Calculated properties

| Crystal | Symmetry | Case | Functional | Volume per atom [A^3/atom] | lab value |
|---|---|---|---|---|---|
| Ca2SbTaO6 | I4/m, #87 | - | PBE | 14.0 | - |
| La2TiFeO6 (lanthanum titanium iron oxide) | R-3, #148 | under biaxial strain of -2% in the (0001) plane | SevenNet-l3i5 (machine-learned potential) | 12.4 | - |
| intermetallic La2CdSn | Amm2, #38 | - | RPBE | 33.6 | - |
| rutile VO2 | P42/mnm, #136 | - | PBEsol | 9.6 | volume 9.77 Å³/atom (diffraction) |
| Hf3TiN4 | Pm-3m | -1.5% biaxial strain in the (001) plane | PBE | 11.1 | - |
| Zr2TiNbC2Si2 | Pmm2, #25 | under biaxial strain of +0.8% in the (010) plane | r²SCAN | 15.6 | - |
| GdPt4In | F-43m | +1.5% biaxial strain in the (001) plane | PBEsol | 18.2 | - |
| WHfS3Se | P3m1 | - | rev-vdW-DF2 | 20.7 | - |
| ordered Si0.5Ge0.25Sn0.25 | P3m1, #156 | - | PET-MAD-S 1.6 (machine-learned potential) | 24.0 | - |
| PAsO4 | Pnma, #62 | under biaxial strain of -1% in the (100) plane | LDA | 11.4 | unstrained PAsO4 (Pnma): volume 12.71 Å³/atom (diffraction) |
| Sr3HfSn2O9 (strontium hafnium tin oxide) | P4/mmm, #123 | - | MACE-MPA-0 (machine-learned potential) | 14.0 | - |
| Ba3ZrRu2O9 (barium zirconium ruthenium oxide) | P63/mmc, #194 | - | PBEsol | 13.6 | volume 13.76 Å³/atom (diffraction) |
| SnZn3O4 | P3m1 | - | MACE-MPA-0 (machine-learned potential) | 13.8 | - |
| Tm3Ni6Si2 (thulium nickel silicide) | Im-3m, #229 | - | PBE | 14.9 | - |
| Pb2SbNbO6 | Pmm2, #25 | - | MACE-MPA-0 (machine-learned potential) | 16.7 | - |
| wurtzite GaP | P63mc | -1.2% uniaxial strain along [11-20] | GFN1-xTB (tight binding) | 22.4 | unstrained GaP (F-43m): volume 20.24 Å³/atom (diffraction) |
| CsAgO (cesium silver oxide) | I4/mmm, #139 | under biaxial strain of -2% in the (001) plane | PET-MAD-S 1.6 (machine-learned potential) | 26.4 | unstrained CsAgO (I4/mmm): volume 26.96 Å³/atom (diffraction) |
| intermetallic Fe2PtNi5 | Pmm2, #25 | +1% strain applied along the [001] axis | PET-OMat-S (machine-learned potential) | 11.8 | - |
| SrSc2HfO6 (strontium scandium hafnium oxide) | Pmc21, #26 | - | MACE-MPA-0 (machine-learned potential) | 12.4 | - |
| Ta2O5 (tantalum oxide) | C2/m, #12 | relaxed from C2 | LDA | 13.1 | Ta2O5 (Pmmm): volume 12.73 Å³/atom (diffraction) |
| cubic ZrN | - | - | LAK | 12.4 | volume 11.99 Å³/atom (diffraction) |
| ordered W0.5Mo0.5Al5 | P312, #149 | under biaxial strain of +1% in the (0001) plane | EAM (force field) | 17.2 | - |
| Pt2Si3 (platinum silicide) | P63/mmc, #194 | - | PBEsol | 15.8 | - |
| Ca2AuAs (calcium gold arsenide) | Fm-3m, #225 | under biaxial strain of -1.5% in the (110) plane | PBE | 23.7 | - |
| intermetallic LiRhCuBi | F-43m, #216 | - | PET-OMAD-S (machine-learned potential) | 15.6 | - |
| In2SeS | Pm | - | PBE+D3(BJ) | 27.8 | - |
| ordered W0.5Mo0.5S1.5Te0.5 | P3m1, #156 | under biaxial strain of +1.5% in the (0001) plane | PBE+D3(BJ) | 19.3 | - |
| AuScF4 (gold scandium fluoride) | R-3m, #166 | - | SevenNet-l3i5 (machine-learned potential) | 13.9 | - |
| Rb2SiF6 | Fm-3m, #225 | - | vdW-DF | 17.0 | - |
| WC-type VN | - | +3% strain applied along the [1-100] axis | SevenNet-l3i5 (machine-learned potential) | 8.7 | unstrained VN (Fm-3m): volume 8.79 Å³/atom (diffraction) |
| ordered Ga0.75Al0.25As | P3m1, #156 | external pressure of 1 GPa | GFN1-xTB (tight binding) | 23.0 | - |
| W2MoS6O3 | Cmmm, #65 | external pressure of 2 GPa | MACE-MPA-0 (machine-learned potential) | 22.3 | - |